Computed values

orthorhombic Sc3In2N5 (010) [Immm], 6.8 Å film
functional: r²SCAN
ionisation energy: 4.08 eV

SnGe [F-43m], (110) surface, 4.4 Å film, hydrogen-capped
functional: r²SCAN+rVV10
ionisation energy: 5.10 eV

orthorhombic Cd2ZnSeTe2 (010) [Imm2], 6.6 Å film
functional: r²SCAN
ionisation energy: 5.40 eV

tetragonal In2AlAs3 (100) [I-4m2], 6.3 Å film
functional: HSE06@PBE
ionisation energy: 5.36 eV

ilmenite potassium metaantimonate (11-20), 5.4 Å film
functional: PBEsol
ionisation energy: 6.20 eV

K4ZnP2 [R-3m], (11-20) surface, 13.9 Å film
functional: PBE
ionisation energy: 2.15 eV

PbO [P4/nmm], sheet, 4 layers
functional: RPBE
ionisation energy: 4.04 eV

AgCoO2 [R-3m], (11-20) surface, 4.3 Å film
functional: r²SCAN
ionisation energy: 4.84 eV

rhombohedral Li2HCl (11-20) [R-3m], 5.0 Å film
functional: r²SCAN
ionisation energy: 5.35 eV

trigonal In2CS (11-20) [P3m1], 5.7 Å film
functional: HSE03
ionisation energy: 4.98 eV

rock-salt calcium monoselenide (001), 8.8 Å film
functional: LDA
ionisation energy: 5.07 eV

trigonal PbZnSSe (11-20) [P3m1], 7.9 Å film
functional: LDA
remark: doubtful: the cells may differ in a second way, such as a distortion that only some of them made, so their differences needn't come from the stated change
ionisation energy: 5.56 eV

monoclinic Mo2S3Se [P2_1/m], sheet, 1 layer
functional: HSE06@PBE
remark: doubtful
ionisation energy: 6.10 eV

orthorhombic MgHf2O5 (001) [Cmcm], 10.5 Å film
functional: PBE
ionisation energy: 5.42 eV

tetragonal lanthanum copper oxysulfide (LaCuOS) [P4/nmm], (100) facet, 8.0 Å film
functional: PBEsol+U+D3
ionisation energy: 4.28 eV

tetragonal tungsten trisulphide (WS3) [P4/ncc], sheet, 1 layer
functional: HSE06
ionisation energy: 6.19 eV

monoclinic Ga3AlN4 (010) [Cm], 4.7 Å film
functional: HSE06@PBE
ionisation energy: 6.41 eV

rhombohedral ScAlN2 (11-20) [R-3m], 7.6 Å film
functional: PBEsol
ionisation energy: 3.78 eV

wurtzite indium(III) nitride (10-10) [P6_3mc], 6.1 Å film
functional: PBEsol
ionisation energy: 5.24 eV

tetragonal lithium indate (LiInO2) [I4_1/amd], (001) facet, 9.3 Å film
functional: PBE
ionisation energy: 5.21 eV

trigonal potassium fluorogermanate (10-10), 19.5 Å film
functional: HSE06@PBE
ionisation energy: 9.22 eV

zinc-blende cadmium(II) telluride (110) [F-43m], 6.9 Å film
functional: PBEsol
ionisation energy: 5.26 eV
experiment: ionisation energy 5.8 eV ((110) face)

Bi4Te3S3, sheet
functional: PBE
ionisation energy: 5.56 eV

hexagonal magnesium telluride (MgTe) [P6_3mc], (10-10) facet, 8.0 Å film
functional: PBE
ionisation energy: 5.65 eV

CsCl-type TlI [Pm-3m], (110) surface, 5.9 Å film
functional: HSE06@PBE
ionisation energy: 6.00 eV
experiment: TlI (Cmcm): ionisation energy 5.6 eV (photoelectric emission)

monoclinic SiGe (001) [C2/m], 6.7 Å film, hydrogen-capped
functional: PBEsol
ionisation energy: 4.97 eV

CuPt-ordered In2PAs [R3m], (11-20) surface, 8.4 Å film
functional: rSCAN
ionisation energy: 5.36 eV

tetragonal YInN2 (100) [P4/nmm], 3.4 Å film
functional: PBE
ionisation energy: 4.07 eV

rutile-type silicon dioxide (110), 5.9 Å film
functional: r²SCAN
ionisation energy: 8.51 eV
experiment: SiO2 (amorphous): ionisation energy 9.4 eV

W2MoS3Se3 [Cm], sheet, 2 layers
functional: vdW-DF-cx
remark: doubtful
ionisation energy: 5.03 eV

Bi3SbSe2Te4, neutral Te vacancy (VTe) (next to 1 Bi and 2 Sb) in a sheet, 20-atom cell
functional: PBE+D3(BJ)
remark: doubtful
ionisation energy: 5.16 eV

tetragonal In5As4Sb (100) [I-4m2], 6.6 Å film
functional: PBEsol
ionisation energy: 4.71 eV